According to WC, a Cu3Sn(0001) slab [P63/mmc, #194] (thickness t = 4.3 Å) has a computed E_gap of 0.00 eV. Measurements on bulk Cu3Sn (phase not stated) find a band gap of 0 eV (a metal, no gap).

According to r2SCAN, an Al2NP(11-20) slab [P3m1, #156] (thickness t = 7.0 Å) has a computed E_gap of 1.97 eV.

At the HSEsol level, the (11-20) facet of akimotoite (MgSiO3) (thickness t = 9.4 Å) shows a computed E_gap of 5.49 eV. Measurements on bulk MgSiO3 (enstatite, Pbca) find a band gap of 8.8 eV (300 K, normal-incidence specular reflectance).

According to r²SCAN+D4, In3P2As [I-4m2, #119] has a computed E_gap of 0.68 eV.

According to PBE, a sheet of ordered SnS0.5Se0.5 has a computed E_gap of 0.82 eV.

At the r2SCAN level, the (100) surface of Si5C [I-4m2] (5.3 Å film, hydrogen-capped) shows a computed E_gap of 0.44 eV.

According to PBEsol, PtS2 [Pa-3, #205] has a computed E_gap of 0.00 eV. In the lab, PtS2 (P-3m1) shows a band gap of 0.95 eV (layer-type structure).

At the PBE level, a Ta2O5(010) slab [Pmmn, #59] (thickness t = 19.7 Å) shows a computed E_gap of 1.06 eV. Experimentally, bulk Ta2O5 (phase not stated) has a band gap of 3.9 eV.

According to RPBE, NiRuSi4 [P4/mmm, #123] has a computed E_gap of 0.00 eV.

According to r2SCAN, ordered NiGe0.125Si0.875 [Pm, #6] has a computed E_gap of 0.00 eV.

According to HSE06@PBE, a sheet of BiSbTe3 [R3m, #160] (3 monolayers) has a computed E_gap of 0.54 eV.

According to HSE06@PBE, a sheet of ordered In0.5Ga0.5S [P63mc, #186] (number of layers: 1) has a computed E_gap of 2.86 eV.

At the HSE06 level, a (001) film of PbF2 (~8 Å thick, outermost Pb replaced by Sn) shows a computed E_gap of 4.95 eV.

According to LDA, an InGaZnO4(11-20) slab [R3m, #160] (thickness t = 6.7 Å) has a computed E_gap of 1.52 eV. As measured, bulk InGaZnO4 (phase not stated) has a band gap of 3.4 eV.

At the PBEsol level, a GaP(110) slab (thickness t = 7.8 Å) shows a computed E_gap of 1.17 eV. Experimentally, GaP (F-43m) has a band gap of 2.24 eV (p-type).

At the HSE06@PBE level, an Al4GeO8(001) slab [C2/m, #12] (thickness t = 7.6 Å) shows a computed E_gap of 3.40 eV.

At the r2SCAN level, the (010) surface of Cd5HgS6 [Cm] (6.3 Å film) shows a computed E_gap of 1.91 eV.

At the LDA (VWN) level, PbGe3SSe3 [Pm, #6] shows a computed E_gap of 0.56 eV.

At the r2SCAN level, the (110) surface of rock-salt PbTe [Fm-3m] (11.4 Å film) shows a computed E_gap of 0.46 eV. Experiment gives bulk PbTe (Fm-3m) a band gap of 0.31 eV (direct).

According to PBEsol, a MgSiN2(11-20) slab [P3m1, #156] (thickness t = 9.3 Å) has a computed E_gap of 1.71 eV. In experiments on bulk MgSiN2 (Pna21), the band gap is 5.6 eV (X-ray emission and absorption).

According to HSE06@PBE, ordered W0.5Mo0.5SSe [Pm, #6] has a computed E_gap of 1.31 eV. Experiment gives W0.5Mo0.5SSe (alloy, P63/mmc) an optical gap of 1.74 eV (nanostructure, UV-Vis absorbance).

At the HSE06@PBE level, the (010) surface of Ga3AlN4 [Cm] (6.3 Å film) shows a computed E_gap of 3.31 eV. In experiments on Ga3AlN4 (alloy, P63mc), the band gap is 3.95 eV (film, 106 nm, 300 K, spectroscopic ellipsometry).

At the r²SCAN+SOC level, the (010) surface of TaTiSi2 [Pmc21] (5.0 Å film) shows a computed E_gap of 0.00 eV.

According to MS2, a Ru(0001) slab (thickness t = 12.7 Å) has a computed E_gap of 0.00 eV. When bulk Ru (P63/mmc) is measured, the band gap is 0 eV (a metal, no gap).